DFT results

Formula  Symmetry  System  expt.  Theory  Remark  Result
RbAlO2  Pbca  -  RbAlO2 (Fd-3m): volume = 15.47 Å³/atom (diffraction)  DFT (r2SCAN)  -  cell volume per atom 15 A^3/atom
BaLaTe4  C2/m  (40-1) surface  -  DFT (r2SCAN)  -  surface energy 0.3 J/m2
In2TeSe4  I4/m  neutral Te vacancy, in the tellurium-rich limit  -  r2SCAN+rVV10  -  defect formation enthalpy ΔHf 2.2 eV
Cs2ZrAs2  Ibam  (110) surface  -  DFT (r2SCAN)  -  surface energy 0.2 J/m2
Sr2ZnN2  I4/mmm  -  -  DFT (r2SCAN)  -  modulus of rigidity 38 GPa; elastic modulus (E) 97 GPa
Bi2WO6  C2/m  -  Bi2WO6 (Pca21): formation enthalpy = -1441 kJ/mol, or -1.659 eV/atom (oxide-melt solution calorimetry)  r2SCAN+rVV10  -  formation energy -1.9 eV per atom
NaLiO  P4/nmm  -  -  DFT (r2SCAN)  -  cell volume per atom 10 A^3/atom
TeSO4  Cc  -  -  hybrid DFT (HSE06)  without LO-TO splitting  highest phonon wavenumber at q = 0 (without LO–TO splitting) 1052 cm⁻¹
Magnéli phase V5O9  -  (10-1) surface  -  DFT (r2SCAN)  -  workfunction 4.9 eV
CuC2N4H3  P21/c  -  -  r2SCAN+rVV10  -  bulk elastic modulus 37 GPa
huebnerite MnWO4  -  neutral Mn vacancy, in the manganese-rich limit  -  r2SCAN+U  -  defect formation enthalpy ΔHf 5.3 eV
rhombohedral SnTe  -  -  SnTe (Fm-3m): band gap = 0.3 eV (0 K), band gap = 0.18 eV  hybrid DFT (HSE06)  -  calculated minimum vertical gap between the valence and conduction bands 0.49 eV; calculated band-gap energy (incl. SOC) 0.35 eV
Ba(NO3)Cl  Pnma  -  -  r2SCAN+rVV10  -  equilibrium crystal shape (ECS) elongation 1.05; ECS flatness 1.07; Wulff area ratio A_{hkl}/A_total for the dominant form 30 %; weighted surface energy γ̄ (Wulff shape) 0.45 J/m2; formation energy at a particle size of 5 nm -1.642 eV per atom; degree of sphericity of the equilibrium crystal habit 0.939
Ag2CuSbTe4  I-4  -  -  hybrid DFT (HSE06)  -  calculated minimum vertical gap between the valence and conduction bands 0.11 eV
Li2MgGeO4  Pc  -  -  DFT (r2SCAN)  -  net magnetic moment μ 0.0 μB/atom
MgZnNiTi3O9  P3  (0001) surface  -  the study of adsorption in HSE06+D4 (starting from r2SCAN's structures)  on one of two sides that nearly tie  HSE06-D4 Ead of H 0.69 eV
Mg5NbRh6  P-3m1  (01-11) surface  -  DFT (r2SCAN)  -  surface energy 2.1 J/m2
Ba2SrTeO6  R-3  -  -  HSEsol  -  formation energy -2.5 eV per atom
HfCrSi  Pnma  -  -  DFT (r2SCAN)  -  equilibrium crystal shape (ECS) elongation 1.02; ECS flatness 1.01; Wulff area ratio A_{hkl}/A_total for the dominant form 27 %; weighted surface energy γ̄ (Wulff shape) 2.15 J/m2; formation energy at a particle size of 5 nm -0.330 eV per atom; degree of sphericity of the equilibrium crystal habit 0.95
KV4O9  Pc  -  -  r2SCAN+U  -  energy to create one oxygen vacancy on a crystal facet 3.83 eV
CuCdAlTe3  Cm  -  -  the study of doping limits (r2SCAN+rVV10, against HSE06's band edges)  -  depth of the n-type pinning level below the bottom of the conduction band 0.81 eV; p-type pinning energy relative to the VBM -0.09 eV; higher of the two doping limits, each measured into the gap from its band edge 0.81 eV
CaCdSi2As4  I-4  -  -  DFT (r2SCAN)  -  net magnetic moment μ 0.0 μB/atom
MgMo3S4  P-1  -  -  DFT (r2SCAN)  -  cell volume per atom 18 A^3/atom
Cu30Si2H  P4/mmm  nonmagnetic calculation  -  DFT (r2SCAN)  -  mass density 8.81 g/cc; cohesive energy 3.90 eV per atom; Fermi-level density of states 0.286 per eV per atom